DFT results

Compound; Space group; System; experiment; Theory; Remark; Result
In₃GaAs₂Sb₂; Pmm2; -; -; r2SCAN; -; enthalpy of formation -0.29 eV atom⁻¹
BaSrAg; I4mm; -; -; HISS; -; DOS within ~0.2 eV of EF 0.931 states/eV per atom
Hf₂Mo₂C₃; I4/mmm; -; -; SevenNet-0 (machine-learned potential); -; "C44 61.63 GPa; ν (Hill average) 0.331; vL (polycrystal) 5.580 km/s; transverse elastic wave velocity in the polycrystal 2.806 km/s; Debye temperature from elastic wave velocities 402.2 K"
BaCd₂AuZn; I4mm; -; -; r2SCAN; -; "phonon-induced electrical resistivity parallel to the basal plane at 300 K 27.42 uOhm cm; phonon-limited resistivity along the c axis at 300 K 34.73 uOhm cm; electron-phonon coupling parameter 0.696; electron mean free path at 300 K 5.116 nm"
Ta₂Co; I4/mcm; -1% (001) biaxial strain; -; PBEsol; -; "DOS within ~0.2 eV of EF 0.815 states/eV per atom; strain energy 4.255 meV per atom; mean in-plane normal stress in the tension-positive convention -4.589 GPa"
ordered Sn₀.₁Si₀.₉; I4̄; constrained to the GeSi₉ lattice; -; PET-OMAD-S (machine-learned potential); without LO-TO splitting; highest optical phonon frequency at Γ 519 cm-1
ordered Mg₀.₈Zn₀.₂S; I4̄m2; constrained to the Mg₄ZnSe₅ lattice; -; HSE06; -; calculated min. direct gap 3.473 eV
MoAgNi₂; I4̄m2; -; -; BEEF-vdW; -; enthalpy of formation 0.38 eV atom⁻¹
Zr₂RuZn; P4/mmm; -; -; r2SCAN; -; enthalpy of formation -0.49 eV atom⁻¹
NbCr₂C₂N; Amm2; -; -; PBEsol; without LO-TO splitting; highest optical phonon frequency at Γ 659 cm-1
LuCuO₂; R3̄m; (101̄0) plane strained biaxially by +2%, remaining dimensions unchanged; -; PBEsol; -; lowest ω_opt(Γ) (< 0 if imaginary) 108.5 cm-1
gamma′-TiCo₃; -; +1.5% (001) biaxial strain; -; rSCAN; doubtful; "DOS within ~0.2 eV of EF 0.821 states/eV per atom; mean magnitude of the group velocity on the Fermi surface 2.819 10⁵ m/s; spin polarization ratio near the Fermi energy -91.36 %; highest spin moment of any atom 1.421 Bohr magnetons"
Ba₂CuAgN; P4/mmm; -; -; optB88-vdW; -; DOS within ~0.2 eV of EF 0.549 states/eV per atom
InAuCu₂Sn₈; I4/mmm; -; -; SevenNet-l3i5 (machine-learned potential); -; "C44 2.30 GPa; ν (Hill average) 0.448"
iridium monoboride; I4₁md; -; -; r2SCAN; doubtful; intraband plasma energy for polarisation parallel to the basal plane 3.259 eV
InGa₄P₃As₂; R3m; uniaxially strained by +1.5% along [112̄0]; -; r2SCAN+rVV10; -; atomic volume 22.3 Å³/atom
GaZn₂Ge; R3m; -; -; HISS; -; calculated energy band gap 0.00 eV
D03 Fe₃Ge; -; (110) plane strained biaxially by +3%, remaining dimensions unchanged; unstrained Fe3Ge (Pm-3m): ordered moment = 2.2 μB (for Fe, magnetization and Mossbauer spectroscopy); r2SCAN+rVV10; -; "DOS within ~0.2 eV of EF 0.797 states/eV per atom; mean magnitude of the group velocity on the Fermi surface 3.331 10⁵ m/s; spin polarization ratio near the Fermi energy -54.85 %; highest spin moment of any atom 2.738 Bohr magnetons"
In3AlSb3As; Cm; -; -; HSE06; -; calculated min. direct gap 0.674 eV
MoCo₂Au₂; P3̄m1; -; -; PBEsol; -; "C13 123.6 GPa; C33 270.2 GPa; C44 26.78 GPa; highest spin moment of any atom 0.983 Bohr magnetons; ν (Hill average) 0.400; vL (polycrystal) 4.036 km/s"
LiCuInAlTe₄; I4̄; -; -; HSE06; -; calculated energy band gap 2.09 eV
V₄GaPb; P4/mmm; -; -; SevenNet-l3i5 (machine-learned potential); without LO-TO splitting; highest optical phonon frequency at Γ 272 cm-1
BaNiSn₃; I4mm; +1% (001) biaxial strain; -; SG4; -; "DOS within ~0.2 eV of EF 0.377 states/eV per atom; strain energy 1.925 meV per atom; mean in-plane normal stress in the tension-positive convention 1.165 GPa"
TlLiCu2Br4; I222; -; -; PET-OMAD-S (machine-learned potential); -; "shear modulus (VRH average) 3.88 GPa; aggregate Young's modulus Y (VRH) 10.73 GPa; ν (Hill average) 0.383; vL (polycrystal) 1.996 km/s; transverse elastic wave velocity in the polycrystal 0.868 km/s; Debye temperature from elastic wave velocities 97.87 K"
CdIn₂SiAs₃P; Cm; -; -; mBEEF; doubtful: it includes the strain energy of another functional's geometry; ΔE_mix vs. I4̄2m CdIn₂SiAs₄ and I4̄2m CdIn₂SiP₄ 2.906 meV per atom
ordered Mg₀.₅Cd₀.₅S; P4̄m2; (001) plane strained biaxially by -3.6%, remaining dimensions unchanged; -; B3LYP; -; calculated min. direct gap 3.683 eV
Ta2NbWRu2; Cmmm; -; -; rev-vdW-DF2; -; DOS within ~0.2 eV of EF 0.729 states/eV per atom
BaHN; Pnma; -; -; r2SCAN; -; "theoretical density 4.746 g/cc; mean nearest-neighbour (NN) spacing 1.543 angstrom; length of lattice vector a 8.072 angstrom; b-axis lattice constant 4.129 angstrom; lattice constant c 6.397 angstrom; average nearest-neighbor distance at the 8-coordinate Ba site 2.911 angstrom"
AuInSb₂; P4mm; -; -; HSE06; doubtful; mean magnitude of the group velocity on the Fermi surface 10.28 10⁵ m/s
Sc2PSe; P4/mmm; -; -; r2SCAN; -; "theoretical density 4.262 g/cc; mean nearest-neighbour (NN) spacing 2.687 angstrom; length of lattice vector a 3.807 angstrom; lattice constant c 5.373 angstrom; average nearest-neighbor distance at the 6-coordinate P site 2.690 angstrom"
YSc2GaN4; Pmm2; -; -; PBEsol; -; "transverse elastic wave velocity in the polycrystal 2.942 km/s; Debye temperature from elastic wave velocities 407.4 K"
Fe₂NiB₂; P2/m; -; -; PBEsol; -; net spin moment 0.58 μ_B/atom